HSE06 gives CdBeS2 [I-42d] a calculated minimum direct band gap of 3.56 eV and a calculated band-gap energy (incl. SOC) of 3.55 eV. HSE06 predicts that MgZn2Be2Te5 [C2] has a calculated minimum direct band gap of 3.25 eV. HSE06 predicts that Cs6Sc8O15 [C2/m] has a calculated minimum direct band gap of 4.41 eV. HSE06 predicts that ZrPtPb [F-43m] has a calculated minimum direct band gap of 2.05 eV and a calculated band-gap energy (incl. SOC) of 0.98 eV. PBEsol gives SnGeO3 [R-3] a calculated minimum direct band gap of 2.93 eV and a calculated band-gap energy (incl. SOC) of 2.23 eV. HSE06 gives W3TeSe5 [Cm] a calculated minimum direct band gap of 1.68 eV. HSE06 predicts that ZrSn3O8 [P2/m] has a calculated minimum direct band gap of 3.39 eV. HSEsol gives TlBiS2 [R-3m] a calculated minimum direct band gap of 0.70 eV, a ρ_calc of 7.56 g/cm³ and an energy above the convex hull of competing phases of -16 meV per atom. When it is measured, the band gap is 0.4 eV. HSE06 predicts that Ca3Y2Si3O12 [I41/acd] has a calculated minimum direct band gap of 4.99 eV. HSE06 gives Cs8RaTi2O9 [P1] a calculated minimum direct band gap of 2.96 eV. HSE06 predicts that Sr3Hf2O7 [Ccce] has a calculated minimum direct band gap of 5.73 eV. HSE06 gives LiBr [F-43m] a calculated minimum direct band gap of 6.23 eV. As measured, LiBr (Fm-3m) has a band gap of 7.9 eV. HSE06 gives Sr2BeSb2 [I-42d] a calculated minimum direct band gap of 1.18 eV and a calculated band-gap energy (incl. SOC) of 0.60 eV. r2SCANh gives OsAsP [Pmn2_1] a calculated minimum direct band gap of 1.73 eV, a calculated band-gap energy (incl. SOC) of 1.30 eV, a ρ_calc of 10.42 g/cm³ and an energy above the convex hull of competing phases of 3 meV per atom. HSE06 gives Cs2AgAsTe4 [Fddd] a calculated minimum direct band gap of 0.38 eV and a calculated band-gap energy (incl. SOC) of 0.31 eV. HSE06 gives CrSi2P4 [R3m] a calculated minimum direct band gap of 0.99 eV. r2SCAN+rVV10 gives LiCu2Cd2In3Se8 [Pmm2] a calculated minimum direct band gap of 0.36 eV. HSE06 gives SrGeTeO6 [P312] a calculated minimum direct band gap of 5.32 eV and a calculated band-gap energy (incl. SOC) of 5.13 eV. r2SCAN+U+rVV10 predicts that Y2V2Si3O12 [I-42d] has a calculated minimum direct band gap of 1.52 eV. r2SCAN gives K2MgSbI [P4/nmm] a calculated minimum direct band gap of 1.66 eV. HSEsol predicts that Ba4SrH4(CN2)3 [R-3m] has a calculated minimum direct band gap of 4.17 eV, a calculated band-gap energy (incl. SOC) of 3.83 eV, a ρ_calc of 3.65 g/cm³ and an energy above the convex hull of competing phases of 30 meV per atom. HSE06 predicts that orthorhombic ReO2 has a calculated minimum direct band gap of 1.50 eV. HSE06 gives HfGe2O6 [C2/c] a calculated minimum direct band gap of 5.93 eV. HSE06 gives SrCuScS3 [Cmcm] a calculated minimum direct band gap of 2.13 eV and a calculated band-gap energy (incl. SOC) of 1.88 eV. Experimentally, it has a band gap of 2.24 eV (powder, diffuse reflectance). HSE06 gives Cs2Mg2PtTiSb2O12 [P312] a calculated minimum direct band gap of 3.85 eV. HSE06 gives GaAlTe2 [R3m] a calculated minimum direct band gap of 2.03 eV and a calculated band-gap energy (incl. SOC) of 1.52 eV. HSE06 predicts that stillwellite-type BaBAsO5 has a calculated minimum direct band gap of 5.82 eV and a calculated band-gap energy (incl. SOC) of 5.82 eV. HSE06 predicts that rock-salt ScN has a calculated minimum direct band gap of 2.01 eV. In the lab, it shows a smallest direct gap of 2.1 eV (rock-salt). HSE06 predicts that CuReO4 [Pnma] has a calculated minimum direct band gap of 1.87 eV and a calculated band-gap energy (incl. SOC) of 1.78 eV. HSE06 predicts that Sr2BiAlO6 [P21/c] has a calculated minimum direct band gap of 2.47 eV and a calculated band-gap energy (incl. SOC) of 2.51 eV. HSE06 predicts that TiO2 [Pmmn] has a calculated minimum direct band gap of 4.69 eV. Measurements on TiO2 (anatase, I41/amd) find a smallest direct gap of 3.98 eV (experiment quoted from earlier work). HSE06 predicts that π-SmBO3 [C2/c] (remark: 4f levels left out) has a calculated minimum direct band gap of 6.83 eV and a calculated band-gap energy (incl. SOC) of 6.80 eV.